First-principles data

Within non-SCC DFTB (tight binding), alpha-quartz silica (space group P3_221) (-2.4% isotropic strain within the (0001) plane) is found to have a volume of 11.7 Å3/atom. When unstrained SiO2 (P3121) is measured, the volume is 12.58 Å³/atom (diffraction).
Within DFT (PBE), Cd5Pb3Te8 (space group Cm) is found to have an electron band mass of 0.28 m_0.
Within PET-OMat-S (machine-learned potential), As4CHf4 (space group I4/mmm) is found to have a volume of 25.9 Å3/atom.
3R-AgNiO2 (space group R-3m) (-0.8% uniaxial strain along [11-20]) was studied in DFT (PBE), where its magnetic moment per atom equals 0.23 Bohr magnetons per atom.
Within DFT (PBE), Ba2FeTaO6 (space group P4/mmm) (-1% biaxial strain in the (001) plane) (remark: not the ground state) is found to have a theoretical bandgap energy of 0.00 eV.
Within SCAN, CSTl2V (space group P-6m2) (spin-restricted) is found to have a volume of 19.6 Å3/atom.
Within DFT (PBE), Li2TaNbO6 (space group R3) (+2.4% biaxial strain in the (0001) plane) (remark: doubtful) is found to have an electron band mass of 2.89 m_0.
Within DFT (PBEsol), CdZnTe2 (space group P-4m2) (+1.6% uniaxial strain along [001], other dimensions held) is found to have a theoretical minimum direct band gap of 0.781 eV.